First-principles data

We ran r²SCAN on GaAs and found that its unit cell dimension a is 5.672 angstrom. Measurements on GaAs (F-43m) find a = 5.653 Å (cubic zinc blende, XRD peak at bulk reference position).
We ran HSE06 on r²SCAN geometries on a Ga atom (bonded to 4 O; 2.79 Å from the defect) at an O vacancy holding one H (charge +1; as H on metal; the missing O was bonded to 1 In and 2 Ga; nearest metals In at 2.0 Å, Ga at 2.7 Å, Ga at 2.9 Å, Zn at 3.2 Å and Zn at 3.3 Å) in low-density a-InGaZnO4 model with ρ = 4.75 g·cm⁻³ (remark: such values missed their lab check; a learned potential made the glass; includes a lasting rearrangement of the glass) and found that its quadrupole interaction constant C_Q of the ⁷¹Ga nucleus is 31.9 MHz.
We ran HSE06-D3(BJ)//r²SCAN+rVV10 on the reaction NH2* + BuCCH → C6H9* + NH3 (BuCCH = 1-hexyne) on non-crystalline Si3N4 with 4.3 surface NH2 and 4.3 surface NH per square nanometer (1.16 nm² cell) (remark: r2SCAN+rVV10 missed its lab check on barriers; its edge-sharing tetrahedra may be unusually reactive; one patch of a glass that a learned potential made; the slab has a lower form) and found that its ETS − EIS, with the adsorbed state as initial state (IS) is 1.91 eV and its apparent activation energy relative to the separated reactants is 1.04 eV.
When interstitial H at the C core of the Lomer edge dislocation in cubic SiC [#216] (Burgers vector 1/2⟨110⟩, line along ⟨110⟩, glide plane (001), core structure: 5/7 ring, one defect per 12.3 Å of line) is calculated with HSE06 on r²SCAN geometries (remark: not checked against measurements; the crystal between the cell's cores is strongly sheared), the equilibrium charge state q at the dislocation core for EF = E_VBM + Eg/2 is 1 e, the equilibrium charge state q in the bulk for EF = E_VBM + Eg/2 is 1 e, the charge transition level ε(+1/0) at the dislocation core, relative to the bulk VBM is 1.65 eV, the charge transition level ε(0/-1) at the dislocation core, relative to the bulk VBM is 2.03 eV and the charge transition level ε(+1/-1) in the bulk, relative to the VBM is 1.75 eV.
We ran rev-vdW-DF2 on atomic chlorine adsorbed on CoAl(110) exposing both Al and Co atoms (remark: this method missed its lab check on binding energies) and found that its Gibbs free energy change on adsorption (harmonic) at 200 °C and 10 Pa is -2.81 eV, its Gibbs free energy change on adsorption (harmonic) at 300 °C and 10 Pa is -2.60 eV and its Gibbs free energy change on adsorption (harmonic) at 400 °C and 10 Pa is -2.39 eV.
When Pt segregated at the Σ5 (310)[001] symmetric tilt grain boundary in bcc Mo (one solute atom per 0.78 nm²) is calculated with RPBE (remark: only its sign in r2SCAN was checked against measurements), the change in ideal work of separation per segregant atom, Rice-Wang thermodynamic model, segregant at its most favourable site on either fracture surface (negative if embrittling) is -0.86 eV.
We ran PBEsol on rescaled r²SCAN geometries on a free-standing 0.71 nm thick (100) film of cubic CoSi2 [#225] (5 atomic layers, both faces Si-terminated, with 7.1 H atoms/nm² adsorbed in an ordered layer on the top face, 300 K, current along [011]) (remark: not checked against measurements) and found that its ballistic conductance per unit width G/W is 6.77 G₀/nm, its area-normalized ballistic conductance is 0.741 ×10¹⁵ S/m², its ballistic conductance per unit area relative to bulk is 0.922, its conductivity ratio σ/σ_bulk assuming equal, constant relaxation times is 0.841 and its ballistic conductance normalized to the clean-film value in the same crystallographic direction is 0.999.
When a Fe-on-Si substitution (FeSi) in alpha-quartz SiO2 (in its lowest form at each charge) is calculated with r²SCAN (remark: not checked against measurements), the relaxation volume (charge state -1, electron reservoir at the VBM) is 13.4 Å3 and the relaxation volume ΔV_rel of the -1 charge state, Fermi energy at the conduction band edge is -1.5 Å3.
We ran RPBE on Rh grown pseudomorphically on TiN(111), with O filling all sites of the next N layer (remark: the same calculation in r2SCAN+rVV10 missed its lab check on wetting; an idealized termination) and found that its energy per atom to add ML 1, referenced to strain-free bulk metal (negative if wetting) is 1.98 eV, its energy per atom to add ML 2, referenced to strain-free bulk metal is -0.01 eV, its energy per atom to add ML 3, referenced to strain-free bulk metal is 0.24 eV, its Δγ = (EML/sub − E_sub − N E_bulk)/A is 4.11 J m⁻² and its binding energy per atom of the first monolayer relative to free atoms (positive = bound) is 3.01 eV.
We ran optB86b-vdW on r²SCAN geometries on an Al-on-B substitution (AlB) in hexagonal TiB2 [#191] (remark: not checked against measurements; may not be converged with the cell's size) and found that its dissolution energy of Al with elemental bulk Al and B as reference states is 4.57 eV.
We ran HSE on interstitial H in amorphous In-Ga-Zn oxide (In:Ga:Zn = 2:2:1) (mean over 5 sites with 1 In + 1 Ga around the hydroxyl's O, Fermi level at the conduction band minimum, against ½H2) (remark: a learned potential made the glass; not checked against measurements) and found that its defect formation energy, q = +1 is -0.61 eV.
We ran GGA-PBEsol on the band of the bend of SiH bonded to Ge and two Si (2 modes per cell) at the reacting site after the step AsH3(g) → AsH2* + H* (at the two atoms of one dimer (bare Si and bare Si)) on clean Si0.5Ge0.5(001)-2×1 (2.5 nm² cell) (remark: the product may have lower forms) and found that its harmonic band position averaged over modes with intensities as weights is 582 1/cm.
We ran transition-state theory on r²SCAN+rVV10 on the reaction [C5H4N]* + Mo(NtBu)2(NMe2)2 → NMe2* + [C5H4N]Mo(NtBu)2(NMe2)* (Mo(NtBu)2(NMe2)2 = bis(tert-butylimido)bis(dimethylamido)molybdenum) at a full inhibitor layer of pyridine (bound by pyridine → C5H4N* + ½ H2; 4.5 per nm²) on bare TiN(100) (1.78 nm² cell, gas at 10 Pa) (remark: not checked against measurements; from a constrained structure, not a true saddle; the final products' energy is unknown; with estimated vibrations) and found that its log10 of the net rate per site in s⁻¹ at 150 °C, ignoring competing reactions is -60.6, its log10 of the net rate per site in s⁻¹ at 250 °C, ignoring competing reactions is -50.4 and its log10 of the net rate per site in s⁻¹ at 350 °C, ignoring competing reactions is -43.5.
When a two-atom system of uncharged Na and As in free space (lowest electronic state found, spin-unrestricted) is calculated with scalar-relativistic r²SCAN, the S² expectation value at an internuclear distance of 0.2 Å is 2.00, the S² expectation value at an internuclear distance of 0.25 Å is 0.00, the S² expectation value at an internuclear distance of 0.3 Å is 0.00, the S² expectation value at an internuclear distance of 0.35 Å is 0.00, the S² expectation value at an internuclear distance of 0.4 Å is 0.00 and the S² expectation value at an internuclear distance of 0.45 Å is 0.00.
When P on Y's site in rhombohedral YOF [R-3m] is calculated with r²SCAN with HSE06 band edges (remark: a further charge may be stable), the max. stable charge state q is 2 e and the lowest stable defect charge state is 0.00 e.
We ran HSE06 + transition-state theory with r²SCAN prefactors on interstitial H in amorphous In-Ga-Zn oxide (In:Ga:Zn = 4:1:1) (mean over sites) (remark: a learned potential made the glass; not checked against measurements) and found that its log10 of the proton hop rate (s⁻¹) to another O, lowest-barrier hop, charge state +1, 100 °C is 6.6, its log10 of the proton hop rate (s⁻¹) to another O, lowest-barrier hop, charge state +1, 250 °C is 8.4 and its log10 of the proton hop rate (s⁻¹) to another O, lowest-barrier hop, charge state +1, 400 °C is 9.5.
When PbSnO3 in its perovskite form (stress-free, space group R3c, pseudocubic axes a ≤ b ≤ c) is calculated with r²SCAN+rVV10, the unit-cell dimension a is 4.072 angstrom, the unit-cell dimension b is 4.073 angstrom, the cell parameter along the c axis is 4.073 angstrom and the volume per formula unit is 67.54 Å3.
We ran PBE0-D3(BJ)//ωB97X-D3(BJ) on gaseous Mo(PF3)3 (name: tris(trifluorophosphine)molybdenum) (remark: not checked against measurements) and found that its first vertical ionization energy is 8.80 eV, its adiabatic ionization energy is 8.10 eV, its vertical electron affinity is 1.53 eV, its EA (adiabatic) is 1.73 eV and its anion VDE is 2.10 eV.
When orthorhombic NiSrGe [#62] (r2SCAN structure, axes b < a < c) is calculated with r²SCAN + Boltzmann transport with a constant mean free path (remark: not checked against measurements), the transverse ordinary magnetoresistance Δρ/ρ0 (three-axis mean, B × mean free path = 100 T·nm) is 0.88 %, the transverse ordinary magnetoresistance Δρ/ρ0 (three-axis mean, B × mean free path = 1000 T·nm) is 39 %, the longitudinal orbital MR ratio [ρ(B) − ρ(0)]/ρ(0) at Bℓ = 100 T nm, three-axis mean is 0.48 % and the longitudinal orbital MR ratio [ρ(B) − ρ(0)]/ρ(0) at Bℓ = 1000 T nm, three-axis mean is 18 %.
When the reaction Hf* + 4 F* + 4 SiCl4(g) → Hf vacancy + HfCl4(g) + 4 SiFCl3(g) at a top Hf atom (originally bonded to 6 F) on amorphous HfF4 (1.39 nm² cell) is calculated with r²SCAN+rVV10 (remark: this method missed its lab check on which materials etch; one site of one small amorphous model), the net reaction energy per atom removed is 1.59 eV.
We ran ωB97M-V/SMD//B3LYP-D4 on F⁻-induced Si–N bond scission in Si(NH2)3-NH2 (a cluster representing silicon nitride) in water (3 further explicit waters, etchant at 1 mol/L, associative path) (remark: this method missed its lab check) and found that its Gibbs free energy of the product complex relative to the separated reactants at 25 °C is 0.6 kJ/mol.
When a single Y adatom on monolayer MoS2 is calculated with transition-state theory on rev-vdW-DF2 with r²SCAN+rVV10's prefactor (remark: the same calculation in r2SCAN+rVV10 missed its lab check on barriers), the single-path hopping rate in the most favourable direction at 25 °C is 5.4e+06 s⁻¹, the single-path hopping rate in the most favourable direction at 100 °C is 8.4e+07 s⁻¹, the single-path hopping rate in the most favourable direction at 250 °C is 1.9e+09 s⁻¹ and the single-path hopping rate in the most favourable direction at 400 °C is 1.1e+10 s⁻¹.
We ran RPBE//rev-vdW-DF2 on the reaction H2* → 2 H* on Ru(0001) precovered with 1.3 dmpd per nm² (1.59 nm² cell, dmpd: 2,4-dimethylpentadienyl) and found that its activation energy from the adsorbed reactant is 0.14 eV, its activation energy of the reverse reaction from the separately adsorbed products is 0.67 eV and its saddle-point energy with respect to the gaseous reactant is -0.16 eV.
We ran BEEF-vdW on rescaled rev-vdW-DF2 geometries on O in place of one Al atom 5.4 Å below the Al-terminated Al3Ti(110) surface (O relaxes off the site) (remark: the same calculation in rev-vdW-DF2 missed its lab check on pure metals) and found that its energy to replace one aluminum atom with oxygen, using gaseous H2O minus H2 as the source and solid aluminum as the sink is 1.73 eV.